Formula; Symmetry; System; Method; Remark; Result; experiment
ZnO; P42/mnm; -; DFT (PBE); -; calculated band gap 0.74 eV; ZnO (phase not stated): band gap 3.35 eV (bulk, listed as optical band gap)
MoReSe3S; -; atomically thin sheet; DFT-LDA; -; density of states within about 0.2 eV of the Fermi level 0.450 states/eV per atom; -
LiF; Fm-3m; +1.6% uniaxial strain along [001]; PET-OMat-S (machine-learned potential); -; volume 8.4 Å³/atom; unstrained LiF (Fm-3m): volume 8.17 Å³/atom (diffraction)
Fe3CoNi2; P4/mmm; +2% biaxial strain in the (001) plane, other dimensions held; DFT (PBE); doubtful; energy relative to the unstrained cell 9.815 meV/atom; -
Al6PAs3Sb2; Pmm2; -; PBEsol+D3; -; volume 24.3 Å³/atom; -
Mn2OTe; P-6m2, hexagonal; -; DFT (PBE); doubtful; density of states within about 0.2 eV of the Fermi level 0.325 states/eV per atom; -
Ni3GeO4; Cm, monoclinic; -; rev-vdW-DF2; -; "shortest distance from O to its first shell of neighbours 1.959 Å; longest distance from O to its first shell of neighbours 2.338 Å"; -
BaMg2P2; P-3m1; -; GW (G0W0 from LDA); -; calculated smallest direct gap 2.576 eV; -
Fe2CoNi; R3m, rhombohedral; -; RPBE; doubtful: it includes the strain energy of another functional's geometry; formation energy 0.05 eV/atom; -
NaLiTa2O4; P-3m1, trigonal; +0.8% biaxial strain parallel to (0001); DFT (PBE); -; volume 10.6 Å³/atom; -
Au5Ag; P2/m; +1.2% biaxial strain in the (001) plane; DFT (PBE); doubtful; energy relative to the unstrained cell 2.343 meV/atom; -
HfSnO4; Cmmm; +1% uniaxial strain along [001]; GW (G0W0 from PBE); -; calculated band gap 3.66 eV; -